Calculated properties

crystal, space group, system, functional, volume [Å3/atom], experiment
K2MgI4, "I4/mmm, No. 139", -, LAK, 42.4, -
1T-NbTe2, P-3m1, -, vdW-DF3-opt1, 26.3, NbTe2 (C2/m): volume 26.20 Å³/atom (diffraction)
CsBeAs, "P4/nmm, No. 129", -, r2SCAN+rVV10, 24.7, -
Ba2MgS2Br2, "I4/mmm, No. 139", -, PBEsol+D3(BJ), 27.4, -
NaLiSn2Br6, "R3, No. 146", -, PET-OMat-S (machine-learned potential), 32.9, -
SrNiAuGa, R3m, -, AM05, 21.1, -
In4PAsSb2, "R3m, No. 160", under 2 GPa, r2SCANh+SOC, 29.7, -
CdMgSSe, "Pm, No. 6", -, r2SCAN, 25.7, -
Zr5NbN6, "P-6m2, No. 187", -, SevenNet-l3i5 (machine-learned potential), 12.0, -
InTe, Fm-3m, -2% uniaxial strain along [111], PBEsol, 29.0, unstrained InTe (Fm-3m): volume 29.22 Å³/atom (diffraction)
Ba3MgO, Pm-3m, +1% biaxial strain in the (001) plane, r2SCAN, 35.2, -
Ti4N2AsSb, "P-6m2, No. 187", -, HSE06, 13.4, -
LuPdP, "Amm2, No. 38", -, HSE12s, 18.1, -
ilmenite-type NaMnCl3, -, "biaxial ε∥ = -3%, (11-20) plane", HSE06, 23.0, unstrained NaMnCl3 (R-3): volume 23.36 Å³/atom (diffraction)
Ti2CO, "P-3m1, No. 164", -, SevenNet-0 (machine-learned potential), 10.2, -
Li4CaAs2, R-3m, -, r2SCAN, 17.9, -
ZrPdNiSi2, "I-4m2, No. 119", -, HISS, 14.5, -
MgCO3, "P321, No. 150", +1% axial strain in the [0001] direction, PET-MAD-S 1.6 (machine-learned potential), 9.5, unstrained MgCO3 (R-3c): volume 9.29 Å³/atom (diffraction)
YCu2Al3, "P6/mmm, No. 191", -, PET-OMAD-S (machine-learned potential), 16.2, -
Na6TePo2, "Immm, No. 71", -, optB88-vdW, 34.2, -
tetragonal SiS2, -, "biaxial ε∥ = +1.6%, (001) plane", LDA, 20.7, unstrained SiS2 (I-42d): volume 21.34 Å³/atom (diffraction)
SnCu, "Cmcm, No. 63", -, PET-OMat-S (machine-learned potential), 18.9, SnCu (P63/mmc): volume 19.33 Å³/atom (diffraction)
BiO2, "C2/c, No. 15", +3% axial strain in the [001] direction, HISS, 14.5, unstrained BiO2 (C2/c): volume 13.98 Å³/atom (diffraction)
AgTlSe, "Pnma, No. 62", -, PET-OMAD-S (machine-learned potential), 23.4, volume 25.11 Å³/atom (diffraction)